DFT results

Calculations on SnBi in I-4m2 with r²SCAN yield an atomic volume of 30.9 Å³/atom.

Calculations on L10 NiFe in P4/mmm with GGA-PBE yield an atomic volume of 11.4 Å³/atom. Experiment gives it a volume of 11.49 Å³/atom (diffraction).